Computed values

r²SCAN predicts that NbMo (space group Cmm2) has an average volume per atom of 16.7 A^3/atom.
SevenNet-0 (machine-learned potential) predicts that Sr2PbSnO6 (space group P4/mmm) has an average volume per atom of 14.8 A^3/atom.
PET-OMat-S+D3(BJ) (machine-learned potential) predicts that In3GaP4 (space group Amm2) (at 6 GPa) has an average volume per atom of 22.4 A^3/atom.
PET-OMAD-S (machine-learned potential) gives α-NaH2N (+4.5% uniaxial strain along [001]) an average volume per atom of 11.8 A^3/atom. In experiments on unstrained NaH2N (Fddd), the volume is 11.79 Å³/atom (diffraction).
r²SCAN predicts that FeSe (space group Fm-3m) (at 3 GPa) (remark: doubtful) has an average volume per atom of 17.4 A^3/atom. In experiments on FeSe (P4/nmm) at ambient pressure, the volume is 19.68 Å³/atom (293 K, diffraction).
r²SCAN predicts that purple plague (AuAl2) (space group Fm-3m) (at 20 GPa) has an average volume per atom of 16.0 A^3/atom. Experimentally, AuAl2 (Fm-3m) at ambient pressure has a volume of 18.00 Å³/atom (diffraction).
PET-OMat-S (machine-learned potential) gives In4Al2As3Sb3 (space group P3m1) (-1.6% uniaxial strain along [11-20]) an average volume per atom of 30.7 A^3/atom.
PET-MAD-S 1.6+D3(BJ) (machine-learned potential) predicts that tetragonal gamma-LiAlO2 (+0.8% biaxial strain in the (001) plane) has an average volume per atom of 10.3 A^3/atom. When unstrained LiAlO2 (P41212) is measured, the volume is 10.43 Å³/atom (345 K, diffraction).
GGA-PBEsol gives Ge2STe (space group Pm) an average volume per atom of 24.0 A^3/atom.
EAM (force field) predicts that TaAl (space group P-6m2) (remark: doubtful: it relaxed to a cell whose proportions differ from the given one's by over 8%) has an average volume per atom of 17.6 A^3/atom.
GGA-PBE gives CO2 (space group P6222) an average volume per atom of 8.2 A^3/atom. Experiment gives CO2 (Pa-3) a volume of 14.82 Å³/atom (150 K, diffraction).
GGA-PBEsol predicts that LiBrF (space group I4/mmm) has an average volume per atom of 17.0 A^3/atom.
GFN1-xTB (tight binding) predicts that InGaP2 (space group Cm) (at 1 GPa) has an average volume per atom of 23.7 A^3/atom.
PET-OMat-S (machine-learned potential) predicts that SnSiC2 (space group P3m1) (P3m1 order with 12% unlike pairs) has an average volume per atom of 13.4 A^3/atom.
PET-MAD-S 1.6 (machine-learned potential) predicts that CrN (space group P-6m2) has an average volume per atom of 8.1 A^3/atom. In experiments on CrN (Fm-3m), the volume is 8.92 Å³/atom (diffraction).
r²SCAN gives NaCl an average volume per atom of 21.8 A^3/atom. Experiment gives NaCl (Fm-3m) a volume of 22.43 Å³/atom (298 K, diffraction).
GGA-PBEsol predicts that NaCuTiN2 (space group P-4m2) has an average volume per atom of 13.8 A^3/atom.
PET-OMAD-S (machine-learned potential) predicts that TiTaSiGe (space group Cm) has an average volume per atom of 15.6 A^3/atom.
PET-MAD-S 1.6 (machine-learned potential) predicts that cubic SrTiO3 (space group Pm-3m) (-1.5% biaxial strain in the (111) plane) has an average volume per atom of 11.7 A^3/atom. In experiments on unstrained SrTiO3 (Pm-3m), the volume is 11.85 Å³/atom (diffraction).
MACE-MPA-0 (machine-learned potential) gives La2LuAl3O9 (space group P-3m1) an average volume per atom of 10.7 A^3/atom.
GGA-PBE predicts that Rb2Zn3GeAs4 (space group C222) has an average volume per atom of 25.8 A^3/atom.
PBE+D3 gives SiO2 (space group Cc) (-3% uniaxial strain along [100]) an average volume per atom of 13.7 A^3/atom. Measurements on unstrained SiO2 (Cc) find a volume of 14.74 Å³/atom (diffraction).
MACE-MPA-0 (machine-learned potential) gives CoFe3 (space group P4/mmm) an average volume per atom of 11.8 A^3/atom.
r²SCAN gives KScPBr (space group R3m) an average volume per atom of 26.7 A^3/atom.
r²SCAN predicts that YAlO3 (space group R-3c) has an average volume per atom of 10.1 A^3/atom. As measured, YAlO3 (P63/mmc) has a volume of 12.34 Å³/atom (diffraction).
Stillinger-Weber (force field) gives hexagonal ZnTe (space group P63mc) an average volume per atom of 28.4 A^3/atom. Measurements on it find a volume of 27.59 Å³/atom (diffraction).
GGA-PBE gives CoAgGa (space group P3m1) (spins alternating (10-10) planes) an average volume per atom of 14.8 A^3/atom.
PET-OMAD-S+D3(BJ) (machine-learned potential) predicts that Bi2Te3 (space group R-3m) has an average volume per atom of 31.5 A^3/atom. Experiment gives it a volume of 33.95 Å³/atom (diffraction).
MACE-MPA-0 (machine-learned potential) gives ScYN2 (space group P4/mmm) an average volume per atom of 13.3 A^3/atom.
SevenNet-l3i5 (machine-learned potential) predicts that MnCa4S5 (space group P-6m2) has an average volume per atom of 26.9 A^3/atom.
LDA gives LaYO3 (space group Cm) (+2% biaxial strain in the (001) plane) an average volume per atom of 15.0 A^3/atom.
EAM (force field) predicts that Co4Pd3Ni (space group Amm2) (-3% biaxial strain in the (001) plane) has an average volume per atom of 12.4 A^3/atom.